In the lab, CaTeO3 (phase not stated) shows a formation enthalpy of -1123 kJ/mol. calcium tellurite in P2$_{1}$ was studied in r2SCAN, where its formation energy equals -2.1 eV/atom.

Within r2SCAN+rVV10, Pr$_{5}$Ge$_{2}$Te$_{2}$ in Cmce is found to have a formation energy of -1.3 eV/atom.

3R-Nb$_{2}$CS$_{2}$ was studied in r2SCAN+D4, where its formation energy equals -1.1 eV/atom.

Within r2SCAN, Al$_{5}$C$_{3}$N in P6$_{3}$mc is found to have a formation energy of -0.5 eV/atom.

BaMg$_{11}$Zn$_{12}$Se$_{24}$ in Pm was studied in HSEsol, where its formation energy equals -1.1 eV/atom.

NdCuSb2 in P4/nmm (no spin) was studied in r2SCAN+rVV10, where its formation energy equals -0.8 eV/atom.

Within r2SCANh, LaNiB$_{3}$O$_{7}$ in Cmme is found to have a formation energy of -2.8 eV/atom.

When HfMo2 (Fd-3m) is measured, the formation enthalpy is -19.2 kJ/mol (powder, high-temperature direct synthesis calorimetry). Within r2SCAN, HfMo$_{2}$ in P6$_{3}$/mmc is found to have a formation energy of -0.2 eV/atom.

Li6Ni9(PO4)8 in P-1 was studied in r2SCAN+U, where its formation energy equals -2.2 eV/atom.

Ta4Nb4Ru in I4/mmm was studied in r2SCAN, where its formation energy equals -0.2 eV/atom.

Within r2SCAN, CeZnGe$_{2}$ in I4/mmm is found to have a formation energy of -0.5 eV/atom.

Within r2SCAN, Ti$_{24}$Al$_{6}$BC$_{18}$ in P-62m (no spin) is found to have a formation energy of -0.9 eV/atom.

Within HSE06, Ca$_{2}$Ga$_{2}$O$_{5}$ in Ima2 is found to have a formation energy of -2.5 eV/atom.

willemite-type zinc orthogermanate was studied in r2SCAN, where its formation energy equals -1.7 eV/atom.

Ba$_{3}$SrTa$_{2}$O$_{9}$ in P-3m1 was studied in r2SCAN, where its formation energy equals -3.3 eV/atom.

Within r2SCAN+rVV10, Ag$_{2}$MoBr$_{6}$ in R-3 is found to have a formation energy of -0.6 eV/atom.

Experimentally, AgGaSe2 (I-42d) has a formation enthalpy of -239.4 kJ/mol (298 K, EMF). chalcopyrite silver selenogallate in I-42d was studied in r2SCANh, where its formation energy equals -0.6 eV/atom.

Experiment gives Cu5Zn8 (I-43m) a formation enthalpy of -158 kJ/mol (298 K). γ-Cu$_{5}$Zn$_{8}$ was studied in PBEsol, where its formation energy equals -0.1 eV/atom.

Within r2SCAN, HfWN$_{2}$ in Pnma is found to have a formation energy of -1.2 eV/atom.

Ge$_{2}$Te$_{3}$ in R-3 was studied in r2SCAN+rVV10, where its formation energy equals -0.1 eV/atom.

Hf2Ta3B6 in Cmmm was studied in r2SCAN, where its formation energy equals -0.8 eV/atom.

Within r2SCAN, Cu7GaAl4 in P-1 is found to have a formation energy of -0.2 eV/atom.

Within r2SCAN, elemental lithium in Fm-3m is found to have a formation energy of 0.0 eV/atom.

Within PBEsol, Sc$_{16}$MnAl$_{47}$ in I4/mmm is found to have a formation energy of -0.5 eV/atom.